Cs2NbF6 (P-3m1): theory against experiment

Lattice constant c. Measurements give 5.001 Å (293 K, diffraction). Calculations give 5.15 Å with DFT-PBE and 4.961 Å with DFT-PBEsol.

Volume. Measurements give 19.50 Å³/atom (293 K, diffraction). Calculations give 18.97 Å³/atom with PET-MAD-S 1.6 (machine-learned potential), 18.85 Å³/atom with DFT-PBEsol and 19.27 Å³/atom with DFT-r2SCAN.

Lattice constant a. Measurements give 6.366 Å (293 K, diffraction). Calculations give 6.447 Å with DFT-PBE and 6.284 Å with DFT-PBEsol.